Calculated properties

formula	symmetry	system	theory	remark	result	experiment
Na3Sr2CaSb2Bi	Amm2, no. 38	-	GW (G0W0@r2SCAN)	-	calculated maximum gap around the Fermi energy 1.468 eV; calculated E_gap (HOMO-LUMO) 1.468 eV	-
PbHfO3	Ima2, no. 46	neutral vacancy on the Pb sublattice, calculated in a cell of 30 atoms	HSE	doubtful	calculated maximum gap around the Fermi energy 2.065 eV	undoped PbHfO3 (perovskite, Pbam): band gap 3.4 eV (optical measurement)
La2PbCl2	P-3m1, no. 164	-	r2SCAN+D3(BJ)	-	calculated maximum gap around the Fermi energy 0.652 eV; calculated E_gap (HOMO-LUMO) 0.652 eV	-
CdZn7S7Se	P3m1	neutral O interstitial, 48-atom cell	DD-RSH-CAM	-	calculated maximum gap around the Fermi energy 2.250 eV; calculated E_gap (HOMO-LUMO) 2.250 eV	-
CaAgF4	C2/c, no. 15	-	mBJ	-	calculated maximum gap around the Fermi energy 6.144 eV; calculated E_gap (HOMO-LUMO) 0.000 eV	-
A-type Y2O3	-	-	RS-DDH	-	calculated maximum gap around the Fermi energy 6.274 eV; calculated E_gap (HOMO-LUMO) 6.274 eV	Y2O3 (cubic, Ia-3): band gap 5.6 eV
half-Heusler TiIrAs	-	Ge substitutional on As, substitution level 1/16	GGA-PBEsol	-	calculated maximum gap around the Fermi energy 0.860 eV; calculated E_gap (HOMO-LUMO) 0.000 eV	-
Zn3Ta2O8	C2/c, no. 15	In substitutional on Zn (site 1 of 2), substitution level 1/6	HSE	-	calculated maximum gap around the Fermi energy 4.179 eV; calculated E_gap (HOMO-LUMO) 0.000 eV	undoped Zn3Ta2O8 (C2/c): band gap 4.5 eV (powder, UV-Vis diffuse reflectance)
triclinic BiNbO4	-	Ru substitutional on Nb (site 1 of 2), substitution level 1/4	r²SCAN	-	calculated maximum gap around the Fermi energy 0.921 eV; calculated E_gap (HOMO-LUMO) 0.921 eV	BiNbO4 (P-1): optical gap 3.36 eV (at an unstated temperature, by diffuse reflectance, on a polycrystal)
La2ZnO4	P-1, no. 2	S substitutional on O (site 4 of 4), substitution level 1/16	r²SCAN	-	calculated maximum gap around the Fermi energy 3.421 eV; calculated E_gap (HOMO-LUMO) 3.421 eV	-
In5Al3N8	Pm, no. 6	C substitutional on N (site 1 of 6), substitution level 1/16	HSE	-	calculated maximum gap around the Fermi energy 1.425 eV; calculated E_gap (HOMO-LUMO) 0.000 eV	-
La3InO6	Cmc21	Pb substituting for In, 1 in 4	DD-PBE0	doubtful	calculated maximum gap around the Fermi energy 2.098 eV	-